TiSi (Cmmm, No. 65) by GGA-PBEsol => mean atomic volume 14.1 Å³/atom
zinc-blende BP (F$\bar{4}$3m, No. 216) by GGA-PBE => mean atomic volume 11.7 Å³/atom; vs lab value: volume = 11.77 Å³/atom (diffraction)
CdZnO2 (Pmn21) by r2SCAN meta-GGA => mean atomic volume 13.7 Å³/atom
hexagonal Y$_2$O$_3$ (P$\bar{3}$m1, No. 164) by GGA-PBEsol => mean atomic volume 13.3 Å³/atom; vs lab value: Y2O3 (Ia-3): volume = 14.91 Å³/atom (diffraction)
TaAsP (C2/m, No. 12) by GGA-PBEsol => mean atomic volume 16.5 Å³/atom
YGaSc3InN6 (Cm) by AM05 => mean atomic volume 11.8 Å³/atom
Zr2MoW3N6 (Cm) by r2SCAN meta-GGA => mean atomic volume 10.8 Å³/atom
La$_3$YAl$_4$O$_{12}$ (Im$\bar{3}$m, No. 229) by MACE-MPA-0+D3(BJ) (machine-learned potential) => mean atomic volume 10.7 Å³/atom
zinc-blende BeSe (F-43m) by GGA-PBEsol => mean atomic volume 16.9 Å³/atom
HfC (P6$_3$mc, No. 186) by GGA-PBEsol => mean atomic volume 14.3 Å³/atom
In$_6$Te$_2$Se$_3$S (Cm, No. 8) by PBE+D3(BJ) => mean atomic volume 30.6 Å³/atom
cuprostibite (Cu$_2$Sb) by PET-MAD-S 1.6 (machine-learned potential) => mean atomic volume 16.1 Å³/atom; vs lab value: volume = 16.28 Å³/atom (diffraction)
Ba$_2$ZrTiO$_6$ (Fm$\bar{3}$m, No. 225) by WC => mean atomic volume 13.5 Å³/atom
GaAl$_2$P$_3$ (Cc, No. 9) by GGA-PBE => mean atomic volume 20.9 Å³/atom
AlGaAs$_2$ (Cm, No. 8) by WC => mean atomic volume 23.2 Å³/atom
HfSnS$_3$Se (Cm, No. 8) by PBE+D3(BJ) => mean atomic volume 23.1 Å³/atom
PtPd (C2/m, No. 12) by EAM (force field) => mean atomic volume 14.7 Å³/atom
W$_2$NbC$_3$ (Cm, No. 8) by r2SCAN meta-GGA => mean atomic volume 10.8 Å³/atom
Pb$_2$ZrTiO$_6$ (Amm2, No. 38) by MACE-MPA-0 (machine-learned potential) => mean atomic volume 14.9 Å³/atom
KTlTiF$_6$ (P3m1, No. 156) by AM05 => mean atomic volume 16.0 Å³/atom
La8O4SeS7 (Pm) by SevenNet-l3i5 (machine-learned potential) => mean atomic volume 23.4 Å³/atom
Cd$_3$S$_2$Se (Imm2, No. 44) by GGA-PBEsol => mean atomic volume 25.7 Å³/atom
TiPdSi2 (P21/m) by PET-OMat-S (machine-learned potential) => mean atomic volume 15.2 Å³/atom
demicheleite-(I) (BiSI) by GGA-PBEsol => mean atomic volume 29.9 Å³/atom; vs lab value: volume = 29.62 Å³/atom (diffraction)